DFT results

Task: estimate the PET-OMAD-S (machine-learned potential) result for Sr2HgH6 in I4/mmm, No. 139.
Answer: average volume per atom 12 A^3/atom

Q: What does PET-OMat-S (machine-learned potential) give for ordered W0.5Mo0.5Co3 in P-6m2, No. 187 (+1% (0001) biaxial strain)?
A: The average volume per atom is 12 A^3/atom.

Q: What does DFT-PBEsol give for zircon-type ScPO4 in I4_1/amd, No. 141 (uniaxial strain ε = -0.75% along [110])?
A: The average volume per atom is 10 A^3/atom.
Experimentally, unstrained ScPO4 (I41/amd) has a volume of 10.43 Å³/atom (diffraction).

Q: What does DFT-PBEsol give for Ru2HgSi in P4/mmm, No. 123?
A: The average volume per atom is 14 A^3/atom.

Q: What does PBE+U give for rutile-type NiF2 (+2.4% (001) biaxial strain)?
A: The average volume per atom is 12 A^3/atom.
In the lab, unstrained NiF2 (P42/mnm) shows a volume of 11.11 Å³/atom (diffraction).

Task: estimate the CHGNet 0.3.0 (machine-learned potential) result for ScAl3C3 in P6_3/mmc, No. 194 (uniaxial strain ε = +1% along [0001]).
Answer: average volume per atom 12 A^3/atom
When unstrained ScAl3C3 (P63/mmc) is measured, the volume is 11.68 Å³/atom (diffraction).

Q: What does MACE-MPA-0 (machine-learned potential) give for Ruddlesden-Popper Sr2HfO4 in I4/mmm (-1.6% biaxial strain in the (100) plane)?
A: The average volume per atom is 15 A^3/atom.

Task: estimate the vdW-DF2 result for L12 Ni3Ge in Pm-3m, No. 221.
Answer: average volume per atom 12 A^3/atom